{"compound": "CdTiSeO6", "space_group": "No. 149", "method": "r2SCAN", "E_f [eV atom⁻¹]": -1.67}
{"compound": "LaAuSO2", "space_group": "No. 4", "system": "-1.2% biaxial strain in the (001) plane", "method": "GW (G0W0@PBE)", "theoretical energy band gap [eV]": 2.54}
{"compound": "TlInCd2F4Cl2", "space_group": "No. 107", "system": "at 1 GPa", "method": "GLLB-SC", "theoretical energy band gap [eV]": 2.43}
{"compound": "scheelite-type YVO4", "space_group": "I41/a", "system": "-1% biaxial strain in the (100) plane", "method": "PBEsol", "total (electronic + ionic) dielectric constant": 16.4, "expt.": "unstrained YVO4 (I41/amd): static permittivity = 9.9 (polycrystal, microwave dielectric measurement)"}
{"compound": "Se5S3", "space_group": "P1", "system": "at 2 GPa", "method": "PET-OMAD-S+D3(BJ) (machine-learned potential)", "lowest Γ-point phonon frequency excluding acoustic modes (imaginary reported as negative) [1/cm]": 44.63}
{"compound": "ZrPtZn2", "space_group": "No. 63", "method": "SOGGA", "cell volume per atom [Å³ per atom]": 16.0}
{"compound": "HgSb2S4", "space_group": "C2/m", "method": "r2SCAN+D3(BJ)", "E_f [eV atom⁻¹]": -0.36}
{"compound": "La2Rh4ZnIn5", "space_group": "No. 65", "method": "r2SCAN", "max. Γ phonon freq. (computed cell) [1/cm]": 243.1}
{"compound": "Ti2MoSn", "space_group": "No. 40", "method": "MACE-MPA-0 (machine-learned potential)", "G_VRH [GPa]": 62.77, "Hill-averaged Young's modulus [GPa]": 164.9, "Poisson's ratio (Voigt–Reuss–Hill average)": 0.313, "isotropic aggregate V_P [km s⁻¹]": 5.536, "transverse acoustic velocity v_T in polycrystalline form [km s⁻¹]": 2.886, "θ_D from elastic constants [K]": 373.2}
{"compound": "B2 PdAl", "space_group": "Pm-3m", "method": "PET-OMAD-S (machine-learned potential)", "G_VRH [GPa]": 53.39, "Hill-averaged Young's modulus [GPa]": 143.5, "elastic modulus C11 [GPa]": 190.7, "elastic modulus C12 [GPa]": 134.9, "elastic modulus C44 [GPa]": 82.29, "Poisson's ratio (Voigt–Reuss–Hill average)": 0.344}
{"compound": "CrB-type VB", "system": "-2.4% uniaxial strain along [010]", "method": "AM05", "cell volume per atom [Å³ per atom]": 8.7, "expt.": "unstrained VB (Cmcm): volume = 9.16 Å³/atom (295 K, diffraction)"}
{"compound": "Te2Se", "space_group": "P63mc", "system": "+3% uniaxial strain along [1-100]", "method": "PET-OMat-S+D3(BJ) (machine-learned potential)", "lowest Γ-point phonon frequency excluding acoustic modes (imaginary reported as negative) [1/cm]": 23.27}